When SrTiO3 (Pm-3m) is measured, the smallest direct gap is 3.77 eV (cubic perovskite, single crystal, 300 K, spectroscopic ellipsometry). Within SCAN, tausonite (strontium titanium trioxide) is found to have a calculated minimum direct energy gap of 2.764 eV.
ordered Mg0.25Cd0.25Zn0.5O (Pm) was studied in PBE0@PBE, where its calculated energy gap equals 3.09 eV.
Within HSE06@PBE, Cs2F6Pb (Fm-3m) (at 2 GPa) is found to have a calculated minimum direct energy gap of 5.747 eV.
Within DFT (r2SCAN), O5TiW (Pmn21) is found to have a formation energy per atom of -2.65 eV per atom.
CsS3Ta (P63mc) (+2% biaxial strain in the (0001) plane, other dimensions held) was studied in HSE06@PBE, where its calculated energy gap equals 1.35 eV.
Within DFT (LDA), InAlN2 (Pmc21) (+0.8% biaxial strain in the (001) plane) is found to have an average volume per atom of 12.6 Å3/atom.
Experimentally, unstrained Ga2O3 (C2/m) has a Poisson's ratio of 0.31 (single crystal, resonant ultrasound spectroscopy) and a Debye temperature of 738 K. Ga2O3 (gallium sesquioxide) (R-3) (on the lattice of Al2O3) was studied in CHGNet 0.3.0 (machine-learned potential), where its C44 equals 76.36 GPa, its ν_VRH equals 0.372, its isotropic aggregate VP equals 7.857 km/s, its speed of sound (shear waves, polycrystal) equals 3.549 km/s and its Debye characteristic temperature from elastic data equals 568.4 K.
When AuSn (P63/mmc) is measured, the volume is 22.35 Å³/atom (diffraction). δ-AuSn (P63/mmc) was studied in DFT (LDA), where its average volume per atom equals 21.9 Å3/atom.
AgIn6Ni5 (Pmmm) was studied in DFT (PBE), where its unit-cell edge length a equals 4.427 Å, its b-axis length equals 5.480 Å, its c equals 9.172 Å, its ρ equals 8.135 g/cc, its avg. NN distance rNN equals 2.651 Å and its minimum first-shell coordination distance d_min of Ni equals 2.601 Å.
YSc2AlN4 (R3m) was studied in optB86b-vdW (remark: doubtful: the gap is so narrow that the bands may be inverted), where its conduction-band effective mass equals 0.26 m₀.
A nanosheet of SnSe2 (stannic selenide) was studied in hybrid DFT (HSE06), where its calculated energy gap equals 1.44 eV.
Within optB88-vdW, ordered Al1.5Ga1.5N2P (Amm2) (remark: doubtful: it includes the strain energy of another functional's geometry) is found to have a formation energy per atom of -0.45 eV per atom.
Within DFT (r2SCAN), Fe3Pd4Pt (I4/mmm) (on the lattice of Fe3Co4Pt) is found to have a magnetization M of 1.38 μB per atom.
Within DFT (LDA), B2CoFe2Mn (Fmm2) is found to have a formation energy per atom of -0.40 eV per atom.
AuZr2 (I4/mmm) was studied in SevenNet-0 (machine-learned potential), where its frequency of the lowest Γ-point optical mode (negative values denote imaginary frequencies) equals 78.94 cm^-1.
ordered Ba0.5Ca0.5VO3 (P-6m2) (on the lattice of BaCaMn2O6) was studied in DFT (PBE), where its magnetization M equals 0.10 μB per atom.
Within PET-OMat-S+D3(BJ) (machine-learned potential), Se (elemental selenium) (P3121) (-1.5% biaxial strain in the (0001) plane) is found to have a frequency of the lowest Γ-point optical mode (negative values denote imaginary frequencies) of 116.2 cm^-1.
Within rev-vdW-DF2, ordered Ge0.2Si0.8C (R3m) (at 1.5 GPa) is found to have an average volume per atom of 11.6 Å3/atom.
Experimentally, unstrained In2S3 (β, I41/amd) has a smallest direct gap of 2.03 eV (300 K, optical). Within PBEsol+D3(BJ), In2S3 (diindium trisulfide) (P61) (on the lattice of In2Se3) is found to have a calculated minimum direct energy gap of 1.605 eV.
Within GLLB-SC, delafossite CuTaN2 (R-3m) (+0.8% biaxial strain in the (10-10) plane) (remark: doubtful) is found to have a conduction-band effective mass of 0.49 m₀.
As measured, WP (Pnma) has a band gap of 0 eV (a metal, no gap). WP (tungsten monophosphide) (I41md) was studied in DFT (r2SCAN), where its calculated energy gap equals 0.00 eV.
Within MACE-MPA-0 (machine-learned potential), Ba3C (P63/mcm) (remark: without LO-TO splitting) is found to have a highest-frequency Γ mode without LO–TO splitting of 323 cm^-1.
Within DFT (r2SCAN), N3TaWZr (P3m1) is found to have a unit-cell edge length a of 3.140 Å, a c of 7.674 Å, a ρ of 12.62 g/cc, an avg. NN distance rNN of 2.189 Å, a minimum first-shell coordination distance d_min of W of 2.154 Å and a longest W–neighbour distance in the first coordination sphere of 2.231 Å.
GeSi2N4 (Imma) (-0.8% biaxial strain in the (001) plane) was studied in GFN1-xTB (tight binding), where its average volume per atom equals 9.3 Å3/atom.